Calculated properties

r2SCAN+D3(BJ)+SOC run on brownmillerite Sr₂In₂O₅ (space group Ima2), -0.8% axial strain in the [100] direction finished: average volume per atom = 15 A^3/atom [experimental value: unstrained Sr2In2O5 (Ima2): volume 15.46 Å³/atom (diffraction)]
DFT-PBEsol run on rhombohedral LaLiSTe (space group R-3m) finished: average volume per atom = 27 A^3/atom
DFT-r2SCAN run on rhombohedral Si₅CGe₄ (space group R3m), -3% axial strain in the [0001] direction finished: average volume per atom = 19 A^3/atom
HSE06+D3 run on trigonal CaMn₂O₈ (space group P-3m1) (remark: doubtful: it relaxed to a cell whose proportions differ from the given one's by over 8%) finished: average volume per atom = 16 A^3/atom
DFT-PBEsol run on tetragonal Ti₄Mo₄C₃N (space group I4mm) finished: average volume per atom = 12 A^3/atom
DFT-HSE06 run on Ca2MnO3 (space group Immm) finished: average volume per atom = 13 A^3/atom
DFT-PBEsol run on monoclinic Pb₂BiSbSe₅ (space group Cm) finished: average volume per atom = 29 A^3/atom
vdW-DF3-opt2 run on rhombohedral ScPt₂Ga₄ (space group R-3m) finished: average volume per atom = 17 A^3/atom
PET-MAD-S 1.6 (machine-learned potential) run on tetragonal Pt₅InGa (space group P4/mmm) finished: average volume per atom = 16 A^3/atom
DFT-PBEsol run on orthorhombic Ba₂Br₅ (space group Ibam), under biaxial strain of -0.75% in the (001) plane finished: average volume per atom = 31 A^3/atom
DFT-PBEsol run on ottemannite (Sn2S3) (space group Pnma), +0.5% uniaxial strain along [010] finished: average volume per atom = 23 A^3/atom [experimental value: unstrained Sn2S3 (Pnma): volume 23.34 Å³/atom (diffraction)]
DFT-r2SCAN run on cubic Rh₃Ir (space group Pm-3m), +1.5% axial strain in the [001] direction finished: average volume per atom = 14 A^3/atom
PET-OMat-S (machine-learned potential) run on Cu2CdSiS2Te2 (space group Fmm2) finished: average volume per atom = 24 A^3/atom
DFT (LDA) run on orthorhombic Ca₆SiGeO₂ (space group Imm2), at 2 GPa finished: average volume per atom = 19 A^3/atom
DFT-HSE06 run on rhombohedral AgAl₄ (space group R-3m), +2% axial strain in the [11-20] direction finished: average volume per atom = 17 A^3/atom
SCAN run on FeAl (space group Pm-3m) finished: average volume per atom = 12 A^3/atom [experimental value: volume 12.32 Å³/atom (diffraction)]
MACE-MPA-0 (machine-learned potential) run on tetragonal lanthanum niobate (space group I4₁/a) finished: average volume per atom = 15 A^3/atom [experimental value: LaNbO4 (C2/c): volume 13.85 Å³/atom (diffraction)]
r2SCAN-L run on rhombohedral NiCoO₂ (space group R-3m), under biaxial strain of +3.6% in the (0001) plane finished: average volume per atom = 10 A^3/atom
SCAN+rVV10 run on La2Y2TeSe3At4 (space group Cm) finished: average volume per atom = 38 A^3/atom
DFT-PBEsol run on Li2SnPbSe3 (space group Cm) finished: average volume per atom = 24 A^3/atom
r2SCANh+SOC run on monoclinic RbNaSb₂S₄ (space group C2) finished: average volume per atom = 29 A^3/atom
r2SCAN+D3(BJ) run on orthorhombic NbRu₇ (space group Fmm2) finished: average volume per atom = 14 A^3/atom
rev-vdW-DF2 run on BaSrLaNbO6 (space group Cm) finished: average volume per atom = 16 A^3/atom
PBEsol+D3 run on tetragonal AgBiF₄ (space group I4₁/amd), under biaxial strain of +0.8% in the (001) plane finished: average volume per atom = 15 A^3/atom